Simulation summary

We ran PBE on Fe₃CoNi₂ (space group #47) and found that its volume is 11.3 Å^3/atom. When YScGeSiO₇ (space group #1) is calculated with PBEsol, the volume is 12.6 Å^3/atom. When MgZn₃S₃Se (space group #6) is calculated with r²SCAN, the volume is 21.1 Å^3/atom. When full-Heusler Ni₂MnSn is calculated with CHGNet 0.3.0 (machine-learned potential), the volume is 13.7 Å^3/atom. When Ni2MnSn (Fm-3m) is measured, the volume is 13.85 Å³/atom (diffraction). We ran MACE-MPA-0 (machine-learned potential) on InGaO₃ (space group #161) and found that its volume is 11.4 Å^3/atom. Measurements on InGaO3 (P63/mmc) find a volume of 11.42 Å³/atom (diffraction). When In2GaP3 (space group Imm2) is calculated with PBEsol, the volume is 23.5 Å^3/atom. We ran MACE-MPA-0 (machine-learned potential) on D019 Mg₃Sn and found that its volume is 22.8 Å^3/atom. When LuYO3 (space group Cm) is calculated with PBEsol, the volume is 13.1 Å^3/atom. We ran PET-OMat-S (machine-learned potential) on TaNbO5 (space group P2/m) and found that its volume is 14.3 Å^3/atom. When ilmenite lithium niobate is calculated with WC, the volume is 11.1 Å^3/atom. As measured, it has a volume of 11.26 Å³/atom (diffraction). We ran PET-OMat-S (machine-learned potential) on NiAs-type SnCu (space group #194) and found that its volume is 19.4 Å^3/atom. Experimentally, SnCu (P63/mmc) has a volume of 19.33 Å³/atom (diffraction). We ran r²SCAN on fluorite-type PtAl2 (space group Fm-3m) and found that its volume is 17.1 Å^3/atom. When it is measured, the volume is 17.20 Å³/atom (diffraction). We ran PBEsol on ZrPdSn (space group F-43m) and found that its volume is 20.9 Å^3/atom. Experimentally, it has a volume of 21.05 Å³/atom (diffraction). We ran SevenNet-l3i5 (machine-learned potential) on InGaPSb (space group #160) and found that its volume is 28.2 Å^3/atom. When half-Heusler titanium cobalt antimonide (space group #216) is calculated with r²SCAN, the volume is 16.7 Å^3/atom. We ran PET-MAD-S 1.6 (machine-learned potential) on orthorhombic copper germanium selenide and found that its volume is 21.6 Å^3/atom. Experimentally, Cu2GeSe3 (Cc) has a volume of 21.48 Å³/atom (293 K, diffraction). We ran PET-OMat-S (machine-learned potential) on CrMnSe₂ (space group #164) (remark: not the ground state) and found that its volume is 18.9 Å^3/atom. We ran PBE on monoclinic zinc tungstate and found that its volume is 11.4 Å^3/atom. In experiments on it, the volume is 11.03 Å³/atom (diffraction). We ran PET-OMat-S (machine-learned potential) on Ba2ScCAs (space group P-6m2) and found that its volume is 30.4 Å^3/atom. When H2FeO2 (space group P-3m1) is calculated with rev-vdW-DF2, the volume is 8.0 Å^3/atom. Experimentally, H2FeO2 (Cmcm) has a volume of 7.45 Å³/atom (diffraction). We ran PET-OMat-S (machine-learned potential) on ZrCd₂ (space group #139) and found that its volume is 21.6 Å^3/atom. When SnHfO₄ (space group #65) is calculated with PBEsol, the volume is 12.3 Å^3/atom. We ran PET-OMat-S (machine-learned potential) on In₃PAs₂ (space group #156) and found that its volume is 28.6 Å^3/atom. We ran PBEsol on Ga3Al3As4P2 (space group P1) and found that its volume is 21.9 Å^3/atom. We ran SevenNet-0 (machine-learned potential) on TaW₃Mo₂ (space group #38) and found that its volume is 16.4 Å^3/atom. We ran PBE on ordered InAs₀.₄Sb₀.₆ (space group #119) and found that its volume is 33.7 Å^3/atom. When rock-salt scandium nitride (space group #225) is calculated with r²SCAN, the volume is 11.5 Å^3/atom. Experimentally, ScN (Fm-3m) has a volume of 10.94 Å³/atom (diffraction). We ran PBEsol on PtAg (space group P4/mmm) and found that its volume is 15.7 Å^3/atom. We ran MACE-MPA-0 (machine-learned potential) on EuSe (space group Fm-3m) and found that its volume is 28.7 Å^3/atom. Experiment gives it a volume of 29.66 Å³/atom (diffraction). We ran r²SCAN+rVV10 on WMoS₂Se₂ (space group #6) and found that its volume is 19.4 Å^3/atom. When In₂AlAsSb₂ (space group #156) is calculated with PET-MAD-S 1.6+D3(BJ) (machine-learned potential), the volume is 30.4 Å^3/atom. When niobium (space group #229) is calculated with AM05, the volume is 17.4 Å^3/atom. As measured, it has a volume of 17.98 Å³/atom (diffraction).